DFT results

formula  symmetry  measured  functional  mean atomic volume [Å³/atom]
CsBaBi6  R-3m  -  r²SCAN  39.7
Nd2Ti2O5Se2  I4/mmm  -  r²SCAN  16.6
RbCd4As3  P4/mmm  RbCd4As3 (R-3m): volume 26.70 Å³/atom (200 K, diffraction)  r²SCAN  27.2
delafossite PdRhO₂  -  -  r²SCAN  12.0
Cs3LiAuI5  Cm  -  r²SCAN+rVV10  41.2
KBiMo2O8  I222  -  r²SCAN  16.3
BaRh₂Al₂  I4/mmm  -  GGA-PBEsol  19.4
cubic perovskite cesium calcium bromide  Pm3̄m  -  r²SCAN  37.2